Computed values

layered Cs3Sb2I9 by DFT (r2SCAN) => lattice constant a 8.546 Å, lattice constant c 10.518 Å [experimental value: a = 8.435, c = 10.39 Å (diffraction)]
In2SrAs2 [P6_3/mmc, no. 194] by r2SCAN+D3 => bulk modulus 53 GPa
coulsonite (V2FeO4) by RPBE => bulk modulus 169 GPa
Fe2VSn [Fm-3m] by revPBE+D3 => spin moment of Fe 1.32 μB, spin moment of V 0.00 μB
LiOH [P4/nmm, no. 129] by MS2 => lattice constant a 3.514 Å, lattice constant c 4.336 Å [experimental value: a = 3.549, c = 4.334 Å (tetragonal, single crystal, single-crystal neutron diffraction)]
fcc Ag by r2SCANh => bulk modulus 100 GPa [experimental value: bulk modulus = 101 GPa]
hemimorphite (Zn4Si2O7(OH)2·H2O) by hybrid DFT (HSE06) => formation energy -1.83 eV per atom [experimental value: formation enthalpy = -3865 kJ/mol for Zn4Si2H4O10 (298.15 K, melt solution calorimetry)]
CdBi2S4 [C2/m, no. 12] by r2SCAN+D3 => formation energy -0.55 eV per atom
ZrTe3O8 [Ia-3, no. 206] by HSEsol (remark: of the electrons alone, at long wavelengths) => refractive index 2.03, birefringence 0.000
alpha-VNaO3 by DFT (PBEsol) => volume 14.1 Å³ per atom [experimental value: VNaO3 (Cc): volume = 13.74 Å³/atom (diffraction)]
double perovskite WMgBa2O6 by B3LYP (remark: the highest polar mode's) => TO phonon at Γ 575 cm⁻¹
Cr2FeO4 [Fd-3m, no. 227] by DFT (r2SCAN) => spin moment of Fe 3.24 μB, spin moment of Cr 2.42 μB
K2Si4O9 [P6_3/m, no. 176] by rVV10 => lattice constant a 6.655 Å, lattice constant c 9.629 Å [experimental value: a = 6.612, c = 9.51 Å (diffraction)]
Bi2Cs3I6Cl3 [P-3m1, no. 164] by rVV10 => lattice constant a 8.275 Å, lattice constant c 9.996 Å [experimental value: a = 8.244, c = 10.034 Å (trigonal layered <111> halide perovskite, 300 K, synchrotron powder XRD refinement)]
CePO4 [P21/c] by r2SCAN0 => net magnetic moment 0.17 μB per atom
chalcostibite CuSbS2 [Pnma] by r2SCAN+rVV10, harmonic => highest phonon at Γ with LO-TO splitting 348 cm⁻¹
alpha-Dy2S3, on the r2SCAN structure by G0W0 from PBE (remark: 4f levels left out) => calculated band gap 1.74 eV [experimental value: band gap = 1.77 eV (orthorhombic)]
As2O5 [P212121] by optB86b-vdW => lattice constant a 4.680 Å, lattice constant b 8.470 Å, lattice constant c 8.753 Å [experimental value: a = 4.626, b = 8.449, c = 8.646 Å (diffraction, on the paper's own axes)]
langbeinite Tl2Cd2S3O12 by r2SCAN, corrected for spin-orbit coupling => formation energy -1.46 eV per atom
YBCO (Ba2YCu3O7) by vdW-DF2 => longitudinal speed of sound 5.24 km/s, transverse speed of sound 2.86 km/s, Debye temperature 385 K [experimental value: longitudinal speed of sound = 4.2 km/s (ceramic, 300 K), transverse speed of sound = 2.6 km/s (ceramic, 300 K), Debye temperature = 380 K (p-type)]
CrOCl [Pmmn, no. 59] by DFT (PBE) => volume 18.1 Å³ per atom
rock salt SrSe by BLYP => formation energy -2.18 eV per atom [experimental value: formation enthalpy = -385.8 kJ/mol (298 K)]
KCN [Pmmn] by revPBE => lattice constant a 4.383 Å, lattice constant b 6.464 Å, lattice constant c 5.433 Å [experimental value: a = 4.2 Å (neutron diffraction, on the paper's own axes)]
α-Al2SrO4 by vdW-DF2 => volume 14.5 Å³ per atom [experimental value: volume = 13.71 Å³/atom (diffraction)]